Measurements on EuZn2P2 (P-3m1) find a saturation moment per atom of 1.4 μB (trigonal anti-La2O3 (CaAl2Si2) type, single crystal, in a saturating field, magnetisation versus field). With r2SCAN+rVV10, we obtain for EuZn₂P₂ in P3̄m1 a largest atomic moment of 6.77 μB, a magnetisation of 0.84 T, a size of the spin polarisation at Fermi level of 100 % and a lead of parallel spins over the best other order of 4 meV per magnetic atom.
Calculations on SrLaCuH₆ in Cm with r2SCANh yield a volume of 10.9 Å³/atom.
Calculations on InAl₃As₄ in I4̄2m with HSE yield a calculated band gap of 2.14 eV.
Calculations on Cd3Mn5O12 in P1 with GGA-PBE yield a density of 5.95 g/cm³, an energy above competing phases of 42 meV/atom and a cohesive energy of 4.45 eV/atom.
With r2SCAN+U, we obtain for Sr₇Ti₂O₆(P₂)(PO₄)₂ in C2/m (non-spin-polarized) a volume of 16.6 Å³/atom.
Experimentally, Mg(OH)2 (brucite, P-3m1) has a formation enthalpy of -924.66 kJ/mol, or -1.9167 eV/atom (298.15 K). Calculations on Mg(OH)₂ in Pmc2₁ with r2SCAN+rVV10 yield a formation energy of -1.86 eV/atom.
With r²SCAN, we obtain for Ca5Ni9Sn2B2 in P-6m2 a volume of 15.4 Å³/atom.
Calculations on La₅Sm₃Mg₂Cu₂ in F4̄3m with r²SCAN yield a volume of 30.7 Å³/atom.
Calculations on FeV₂O₆ in C2/c with r2SCAN+U yield a largest atomic moment of 3.44 μB, a magnetisation of 0.00 T and a lead of parallel spins over the best other order of -1 meV per magnetic atom.
Calculations on Pb2TiTcO6 in Pma2 with r²SCAN yield a largest atomic moment of 1.51 μB and a magnetisation of 0.00 T.
Calculations on Cs2Pd3Tl4In in R-3m with r²SCAN yield a volume of 30.5 Å³/atom.
With GGA-PBE, we obtain for ErPdGe in Pnma a density of 9.92 g/cm³, an energy above competing phases of 13 meV/atom and a states at Fermi level of 0.46 per eV per atom.
With r²SCAN, we obtain for Sr2AuNbO6 in P21/c a formation energy of -2.33 eV/atom.
With GGA-PBE, we obtain for TaHS2 in P3m1 an exfoliation energy of 37.5 meV/Å².
With r²SCAN, we obtain for ScAuIn in P6̄2m (non-spin-polarized) a bulk modulus of 104 GPa.
With r2SCANh, we obtain for Ba₂BN₂H in Cmcm a net magnetic moment of 0.00 μB/atom.
With r2SCAN+rVV10, we obtain for Cs₂HgCl₄ in Ama2 a density of 4.02 g/cm³, an energy above competing phases of 40 meV/atom and a cohesive energy of 2.78 eV/atom.
With r2SCAN+U, we obtain for MnIn₄Cr₃O₁₄ in R3̄ a net magnetic moment of 0.41 μB/atom.
With r2SCAN+U, we obtain for K₂GeO₃ in Cmc2₁ a calculated least direct gap of 3.89 eV.
Calculations on Re₅Ru₂B₄ in R3̄m with r²SCAN yield a shear modulus of 206 GPa and a Young's modulus of 519 GPa.
With r²SCAN, we obtain for Li₈SnSi in C2/m a density of 2.01 g/cm³, an energy above competing phases of 26 meV/atom, a cohesive energy of 2.35 eV/atom and a states at Fermi level of 0.18 per eV per atom.
With r²SCAN, we obtain for NiAu(CN)3 in C2/m a net magnetic moment of 0.00 μB/atom.
Calculations on Mn₃Ta₆O₁₁ in P3̄m1 with r2SCAN+U yield a formation energy of -2.38 eV/atom.
Calculations on NaHgF6 in I-4 with r²SCAN yield a density of 4.52 g/cm³ and a cohesive energy of 2.16 eV/atom.
Calculations on Na₃SbSe₃ in P2₁3 with r2SCAN+rVV10 yield a net magnetic moment of 0.00 μB/atom.
Calculations on PtSi₂As₂ in Cc with r2SCAN+rVV10 yield a calculated band gap of 0.00 eV.
With DD-r2SCANH with spin-orbit coupling, we obtain for Rb₃VO₄ in P2₁ a calculated band gap of 7.72 eV.
With r2SCAN+U, we obtain for RbKCoO3 in Aem2 a formation energy of -1.38 eV/atom.
Calculations on YZr₂B₅H in R3̄m with r²SCAN yield a formation energy of -0.89 eV/atom.
With r2SCAN+rVV10, we obtain for Y₂FeBr₂ in P3̄m1 (non-spin-polarized) a formation energy of -0.80 eV/atom.
Calculations on Cs₂CrF₄ in P4/mmm with HSE yield a formation energy of -2.83 eV/atom.
With PBE0, we obtain for SbCN₃ in R3̄c a calculated least direct gap of 3.28 eV, a density of 6.14 g/cm³ and an energy above competing phases of 418 meV/atom.